{"compound": "orthorhombic ordered Sn0.5Ge0.5O2", "space_group": "#65", "method": "GW (G0W0 from PBE)", "calculated band gap [eV]": 2.57}
{"compound": "AgAl", "space_group": "P-6m2", "system": "-1.6% biaxial strain in the (0001) plane", "method": "LDA", "electronic density of states near the Fermi level (within about 0.2 eV) [states/eV per atom]": 0.229, "mean magnitude of the group velocity on the Fermi surface [10⁵ m/s]": 9.811, "half-trace of the in-plane stress tensor (compression negative) [GPa]": -2.866}
{"compound": "Mg6SSe5", "space_group": "Cm", "method": "PBE0", "calculated minimum vertical band gap [eV]": 4.274}
{"compound": "ilmenite NbLiO3", "system": "biaxially strained by -2.4% in the (0001) plane", "method": "r2SCAN+D3(BJ)", "strain energy per atom [meV/atom]": 13.93, "half-trace of the in-plane stress tensor (compression negative) [GPa]": -8.682}
{"compound": "geikielite (MgTiO3)", "space_group": "R-3", "system": "on the lattice of MgGeO3", "method": "PBEsol", "Voigt–Reuss–Hill shear modulus [GPa]": 95.85, "Hill-averaged Young's modulus [GPa]": 249.1, "elastic constant C11 [GPa]": 368.7, "elastic constant C12 [GPa]": 179.6, "elastic constant C13 [GPa]": 121.8}
{"compound": "3R-InCuO2", "system": "biaxially strained by +2% in the (0001) plane", "method": "mBJ", "calculated minimum vertical band gap [eV]": 1.433}
{"compound": "SnSi5C6", "space_group": "Cm", "method": "PET-OMAD-S+D3(BJ) (machine-learned potential)", "lowest zone-center optical phonon frequency (negative if imaginary) [cm^-1]": 128.9}
{"compound": "rhombohedral GaInS3", "space_group": "#161", "method": "SevenNet-l3i5+D3(BJ) (machine-learned potential)", "elastic constant C44 [GPa]": 6.30, "Voigt-Reuss-Hill Poisson ratio ν_VRH": 0.413, "polycrystalline longitudinal sound velocity [km/s]": 4.354, "shear sound speed (polycrystalline) [km/s]": 1.676, "θ_D^el [K]": 207.4}
{"compound": "K3OCl", "space_group": "Pm-3m", "method": "LDA", "volumetric mass density [g/cm3]": 2.235, "average distance from each atom to its closest neighbor [Å]": 2.710, "a-axis lattice constant [Å]": 5.005, "mean distance d_avg of the 2 nearest atoms from the K site [Å]": 2.503}
{"compound": "hexagonal ordered W0.5Mo0.5Te2", "space_group": "#187", "system": "biaxially strained by -2.25% in the (0001) plane", "method": "PBE", "harmonic mean of the directional hole effective masses [m0]": 0.571}
{"compound": "cubic NbC", "method": "PBE", "electronic density of states near the Fermi level (within about 0.2 eV) [states/eV per atom]": 0.367, "mean magnitude of the group velocity on the Fermi surface [10⁵ m/s]": 8.079}
{"compound": "wurtzite BP", "space_group": "P63mc", "method": "GLLB-SC", "average electron effective mass [m0]": 0.35, "lab value": "BP (zincblende, F-43m): electron mass = 0.67 m_e (300 K)"}
{"compound": "trigonal ordered W0.75Mo0.25S0.75Se1.25", "space_group": "#156", "system": "biaxially strained by -1.2% in the (0001) plane", "method": "GFN1-xTB (tight binding)", "average electron effective mass [m0]": 0.90}
{"compound": "InTe", "space_group": "Fm-3m", "system": "at 4 GPa", "method": "LAK", "V/N [Å3/atom]": 30.0, "lab value": "InTe (Fm-3m) at ambient pressure: volume = 29.22 Å³/atom (diffraction)"}
{"compound": "tetragonal Cu5Mn2Nb8", "space_group": "#136", "method": "PBE", "ΔH_f [eV atom⁻¹]": 0.12}
{"compound": "tetragonal ordered SrZr0.5Ti0.5O3", "space_group": "#87", "system": "at p = 8 GPa", "method": "r2SCANh", "calculated minimum vertical band gap [eV]": 4.088}
{"compound": "IrMoO5", "space_group": "Amm2", "system": "+3% biaxial strain in the (001) plane, other dimensions held", "method": "SevenNet-l3i5 (machine-learned potential)", "strain energy per atom [meV/atom]": 36.99, "half-trace of the in-plane stress tensor (compression negative) [GPa]": 13.40}
{"compound": "rhombohedral TiBaO3", "space_group": "#160", "system": "biaxially strained by +1.5% in the (0001) plane", "method": "LDA", "calculated band gap [eV]": 2.60, "lab value": "unstrained TiBaO3 (P4mm): band gap = 3.4 eV"}
{"compound": "monoclinic HfCl4", "space_group": "#13", "method": "r2SCANh", "calculated band gap [eV]": 5.07}
{"compound": "monoclinic Co3Pt2Fe4Mn", "space_group": "#6", "method": "PET-OMat-S (machine-learned potential)", "Voigt–Reuss–Hill shear modulus [GPa]": 67.50, "Hill-averaged Young's modulus [GPa]": 180.7, "Voigt-Reuss-Hill Poisson ratio ν_VRH": 0.338, "polycrystalline longitudinal sound velocity [km/s]": 4.993, "shear sound speed (polycrystalline) [km/s]": 2.468, "θ_D^el [K]": 353.8}
{"compound": "cubic CaF2", "system": "biaxially strained by +1% in the (111) plane", "method": "AM05", "average electron effective mass [m0]": 0.55}
{"compound": "monoclinic ordered PtIrSi0.5Ge1.5", "space_group": "#6", "system": "at the lattice parameters of Pt2Ni2SiGe3", "method": "PBEsol", "electronic density of states near the Fermi level (within about 0.2 eV) [states/eV per atom]": 0.144}
{"compound": "Ru3WO8", "space_group": "R-3", "system": "+0.8% biaxial strain in the (0001) plane", "method": "PBEsol", "electronic density of states near the Fermi level (within about 0.4 eV) [states/eV per atom]": 0.631, "strain energy per atom [meV/atom]": 1.728, "half-trace of the in-plane stress tensor (compression negative) [GPa]": 3.763}
{"compound": "WCu2S2Se2", "system": "free-standing 2D crystal, -0.8% in-plane biaxial strain", "method": "HSEsol", "calculated minimum vertical band gap [eV]": 2.583}
{"compound": "trigonal Al2GaIn3N6", "space_group": "#156", "system": "uniaxial strain ∥ [1-100]: -0.75%", "method": "PET-MAD-S 1.6+D3(BJ) (machine-learned potential)", "V/N [Å3/atom]": 12.9}
{"compound": "cubic Pd3LaSe4", "space_group": "#223", "system": "biaxially strained by +0.75% in the (110) plane", "method": "PBE", "V/N [Å3/atom]": 22.7}
{"compound": "tetragonal ordered Ba0.5Sr0.5TiO3", "space_group": "#123", "system": "uniaxial strain ∥ [001]: -0.5%", "method": "PBE", "strain energy per atom [meV/atom]": 0.237, "applied uniaxial stress (σ > 0 for tension) [GPa]": -1.250}
{"compound": "orthorhombic AlTiAs", "space_group": "#43", "system": "biaxially strained by +3.6% in the (001) plane", "method": "optB88-vdW", "electronic density of states near the Fermi level (within about 0.2 eV) [states/eV per atom]": 0.389, "strain energy per atom [meV/atom]": 34.73, "half-trace of the in-plane stress tensor (compression negative) [GPa]": 8.944}
{"compound": "In3GaSb4", "space_group": "R3m", "system": "+1.5% uniaxial strain along [0001]", "method": "PET-MAD-S 1.6 (machine-learned potential)", "strain energy per atom [meV/atom]": 1.685, "applied uniaxial stress (σ > 0 for tension) [GPa]": 1.092}
{"compound": "AuCrSe2", "space_group": "P-3m1", "method": "PET-OMat-S (machine-learned potential)", "ΔH_f [eV atom⁻¹]": -0.16}
{"compound": "Al3B5N8", "space_group": "Pmm2", "method": "LDA", "remark": "doubtful", "harmonic mean of the directional hole effective masses [m0]": 1.120}
{"compound": "hexagonal CuTi", "space_group": "#187", "method": "PBEsol", "ΔH_f [eV atom⁻¹]": 0.10, "lab value": "CuTi (P4/nmm): formation enthalpy = -22.2 kJ/mol (powder, calorimetry)"}